{"formula": "AlGeMn₂", "sg": "I4mm", "xc": "LDA", "remark": "without LO-TO splitting", "top zone-centre optical mode [cm-1]": 443}
{"formula": "stannite-type Cu₂HgSiTe₄", "case": "+1.6% uniaxial strain along [100]", "xc": "LDA", "remark": "doubtful: differences from other cells or methods may come from unequal k-meshes, smearings or other settings; without LO-TO splitting", "top zone-centre optical mode [cm-1]": 350}
{"formula": "BiKSeTe", "sg": "R3m", "xc": "PET-MAD-S 1.6 (machine-learned potential)", "remark": "without LO-TO splitting", "top zone-centre optical mode [cm-1]": 143}
{"formula": "PbSe₃SnTl₂", "sg": "Cm", "case": "on the lattice of Tl2SnPbS3", "xc": "r²SCAN", "remark": "without LO-TO splitting", "top zone-centre optical mode [cm-1]": 177}
{"formula": "Al2SeSBr2", "sg": "P-1", "xc": "r²SCAN+D3(BJ)", "remark": "without LO-TO splitting", "top zone-centre optical mode [cm-1]": 499}
{"formula": "Mg₂O₄Si", "sg": "P3̄m1", "case": "+2.4% uniaxial strain along [1-100]", "measured": "unstrained Mg2O4Si (Fd-3m): highest zone-centre phonon 834 cm⁻¹ (Raman)", "xc": "r²SCAN", "remark": "without LO-TO splitting", "top zone-centre optical mode [cm-1]": 980}
{"formula": "SiCl3", "sg": "R-3", "case": "at 8 GPa", "xc": "r²SCAN+D3(BJ)", "remark": "without LO-TO splitting", "top zone-centre optical mode [cm-1]": 668}
{"formula": "ClF₂Rb", "sg": "R3̄m", "case": "on the lattice of KClF2", "xc": "r²SCAN", "remark": "without LO-TO splitting", "top zone-centre optical mode [cm-1]": 481}
{"formula": "AuLaO₂", "sg": "R3̄m", "case": "+1% biaxial strain in the (0001) plane", "xc": "r²SCAN", "remark": "without LO-TO splitting", "top zone-centre optical mode [cm-1]": 636}
{"formula": "V3Cu", "sg": "Cmmm", "xc": "GGA-PBEsol", "remark": "without LO-TO splitting", "top zone-centre optical mode [cm-1]": 284}
{"formula": "GaHfZr", "sg": "P6₃/mmc", "xc": "BEEF-vdW", "remark": "without LO-TO splitting", "top zone-centre optical mode [cm-1]": 189}
{"formula": "HfO₄Si", "sg": "I4₁/amd", "case": "+2% biaxial strain in the (110) plane", "measured": "unstrained HfO4Si (I41/amd): highest zone-centre phonon 1018 cm⁻¹ (Raman spectroscopy)", "xc": "HSE", "remark": "without LO-TO splitting", "top zone-centre optical mode [cm-1]": 999}